Crystal; Symmetry; Functional; Result; experimental value
OsAmRa2O6; #225; DFT-r2SCAN; "σ_abs/V for a small spherical nanoparticle in water at λ = 400–700 nm 4.4 μm²/μm³; σ_abs/V for a small spherical nanoparticle in water at λ = 700–1350 nm 7.4 μm²/μm³"; -
BiGa2CrO6; C2/c; DFT-HSE06; magnitude of the largest Cr magnetic moment within atomic spheres 2.47 Bohr magnetons; -
RuZr6Se2; #189; DFT-r2SCAN; "reflectance at 450 nm 55 %; reflectance at 550 nm 57 %; reflectance at 633 nm 61 %; reflectance at 650 nm 61 %"; -
Nb2Se9; #2; r2SCAN+rVV10; electron effective mass 1.30 m_e; -
La3PtIn3Ge2; P-62m; DFT-r2SCAN; "nearest-neighbour Pt–In distance 2.88 Å; nearest-neighbour In–Ge distance 2.96 Å; nearest-neighbour La–Pt distance 3.09 Å"; -
Zn7CaO8; #156; DFT-r2SCAN; "occupation n_3d per Zn atom 9.9; occupied Zn 3d band centre relative to the VBM -4.49 eV; occupation n_2p per O atom 5.4; occupied O 2p band centre relative to the VBM -2.67 eV"; -
ordered Ba0.5Ca0.5Al2; #164; DFT-r2SCAN; "unscreened plasma frequency 4.10 eV; Fermi-surface rms average of vF 5.50 ×10⁵ m/s; ρ0 × λ 17.3 ×10⁻¹⁶ Ω m²; lowest plasma frequency ωp 3.35 eV; largest principal plasma frequency 4.43 eV; product of resistivity and electron mean free path along the most favourable axis 15.1 ×10⁻¹⁶ Ω m²"; -
MnRb2Br3Cl; #40; r2SCAN+U+rVV10; "electron effective mass along c 0.38 m_e; effective electron mass in the a direction 0.38 m_e; electron m* (∥ b) 0.40 m_e"; -
Zn2PbSrF8; #82; DFT-HSE06; "computed Eg^SOC 6.18 eV; computed direct band gap with SOC 6.18 eV"; -
Ni5SrSb2; #71; DFT-r2SCAN; "reflectance at 450 nm 40 %; reflectance at 550 nm 48 %; reflectance at 633 nm 57 %; reflectance at 650 nm 58 %"; -
C6H21BN3P; #9; r2SCAN+rVV10; average volume per atom 8.1 Å³ per atom; volume = 8.66 Å³/atom (158 K, diffraction)
IrNbTi4; #12; DFT-r2SCAN; "rigidity modulus 61.0 GPa; Young's modulus 162 GPa; Poisson's ratio (μ) 0.33; density 8.09 g/cm3; bulk modulus 155 GPa; universal elastic anisotropy index 0.08"; -